We ran mBEEF on lead titanium tin oxide (PbTi₂SnO₆) [No. 38] ((001) in-plane biaxial strain of +3.6%) (remark: doubtful: it relaxed to a cell whose proportions differ from the given one's by over 8%) and found that its calculated band gap is 1.7 eV.
We ran HSE on Ti₂TaAl₅ intermetallic [No. 25] and found that its calculated band gap is 0.0 eV.
When sodium hafnium bromide (Na₂HfBr₆) [No. 12] is calculated with GGA-PBEsol, the calculated band gap is 3.0 eV.
When Bi₃Ga₂In₃P₂ [No. 5] is calculated with HSE, the calculated band gap is 0.0 eV.
When zirconium nickel phosphide (ZrNiP) [No. 187] is calculated with HSE, the calculated band gap is 0.0 eV.
We ran r²SCAN on C₂Sc₄SeSn [No. 187] and found that its calculated band gap is 0.0 eV.
We ran GLLB-SC on WMoS3Se [R3m] and found that its calculated band gap is 1.4 eV.
When ordered Ni₂Ga₀.₅Al₀.₅Sn [No. 47] is calculated with r²SCAN, the calculated band gap is 0.0 eV.
We ran TPSS on ordered Al₀.₄In₀.₂Ga₀.₄As [No. 8] and found that its calculated band gap is 0.9 eV.
We ran B3LYP on 4H-S₂Sn (under +5.4% shear between [0001] and [1-100]) and found that its calculated band gap is 2.7 eV. As measured, unstrained S2Sn (4-layer polytype, P63mc) has a band gap of 2.22 eV (optical absorption).
When ordered In₀.₇₅Al₀.₂₅P₀.₅Sb₀.₅ [No. 35] is calculated with GW (G₀W₀@HSE06), the calculated band gap is 0.8 eV.
When ordered AgGa₀.₅Al₀.₅O₂ [No. 82] is calculated with r²SCAN, the calculated band gap is 0.8 eV.
When lithium gold hydride (LiAuH₂) [No. 166] is calculated with HSE, the calculated band gap is 1.0 eV.
When TiRhAg₂Al₈ intermetallic [No. 89] is calculated with GGA-PBEsol, the calculated band gap is 0.0 eV.
When CNNbW [No. 6] is calculated with GGA-PBEsol, the calculated band gap is 0.0 eV.
When Ga₂P₄SiZn [No. 121] is calculated with SCAN+rVV10, the calculated band gap is 1.7 eV.